Simulation summary

1. Nb3VSe8 (space group P3m1): HSEsol largest spin moment on one atom 1.237 μB
2. CsCl-type MgRh (space group Pm-3m): DFT-PBE density 6.955 g/cm³, mean distance to the nearest neighbour 2.702 Å, lattice constant a 3.120 Å, mean distance from the Mg site to its 8 nearest neighbours 2.702 Å [experiment: a = 3.099 Å (X-ray powder diffraction)]
3. Nb₂S₅ (space group C2/m): r²SCAN+rVV10 computed band gap 0.00 eV
4. TaWO₄ (space group P-6m2), biaxially strained by -1.5% in the (0001) plane: rVV10 strain normal to the (0001) plane 0.786 %
5. Mg₃Cd₂O₅ (space group I4/mmm), biaxially strained by +1.2% in the (100) plane: DFT-PBEsol mean electron mass 0.22 electron masses
6. TlInNP (space group R3m): DFT-PBEsol lowest optical phonon at the zone centre (negative if imaginary) 41.12 cm⁻¹
7. PdPtGeSi (space group Pm): DFT-PBE energy of formation -0.53 eV per atom
8. Cu₃Cr₂MnO₆ (space group C2/m): PBE+U lattice constant a 11.58 Å, lattice constant b 3.094 Å, lattice constant c 9.137 Å, β of the conventional cell 120.9 °
9. aluminum (space group Fm-3m), under uniaxial strain of +2% in the [111] direction, other dimensions fixed: revPBE density of states within about 0.2 eV of the Fermi level 0.392 states/eV per atom, mean Fermi velocity 15.25 10⁵ m/s
10. InSbSe₂Te, 2D sheet: DFT-PBEsol hole mass (harmonic mean over directions) 0.334 m_e
11. HfTi₂Ni₂Si₃ (space group Pm), biaxially strained by +3% in the (001) plane: rSCAN volume 14.6 Å³ per atom
12. CaMg₃H₈ (space group Immm), at 4.5 GPa: PBE+D3(BJ) volume 10.2 Å³ per atom